According to r²SCAN, ordered Ba₀.₅Sr₀.₅Al₂S₄ (space group C222, No. 21) has an atomic volume of 24.7 Å³/atom.
At the PBEsol level, Tl₃ZnAsSe₄ (space group P1, No. 1) ((001) in-plane biaxial strain of +1%) shows an atomic volume of 28.5 Å³/atom.
At the r²SCAN level, GePtO₄ (space group I4₁md, No. 109) shows an atomic volume of 10.2 Å³/atom.
According to LDA, ordered Ba₀.₂₅Sr₀.₇₅O (space group Pm-3m, No. 221) has an atomic volume of 17.3 Å³/atom.
According to MACE-MPA-0 (machine-learned potential), Ir₆CrHf (space group P4/mmm, No. 123) has an atomic volume of 14.8 Å³/atom.
According to PBEsol, V5Se4 (space group I4/m) has an atomic volume of 15.4 Å³/atom.
At the r²SCAN level, cubic TaBiBa₂O₆ shows an atomic volume of 16.0 Å³/atom.
According to r²SCAN, ordered Sr₀.₅Ca₀.₅As₂ (space group C2/m, No. 12) has an atomic volume of 24.8 Å³/atom.
According to PBEsol, ordered Sr₂Ag₃Al₀.₅Ga₀.₅ (space group Fmm2, No. 42) has an atomic volume of 25.3 Å³/atom.
According to PBEsol, InS (indium(II) sulfide) (space group P4₁2₁2, No. 92) has an atomic volume of 32.4 Å³/atom. When InS (Pnnm) is measured, the volume is 23.29 Å³/atom (diffraction).
At the PBEsol level, Mg₆HgTe₇ (space group I-4m2, No. 119) shows an atomic volume of 33.6 Å³/atom.
At the r2SCAN+D3(BJ)-ATM level, C₆H₄Br₂O₂S (space group Pc, No. 7) ((001) in-plane biaxial strain of +1%) shows an atomic volume of 13.9 Å³/atom.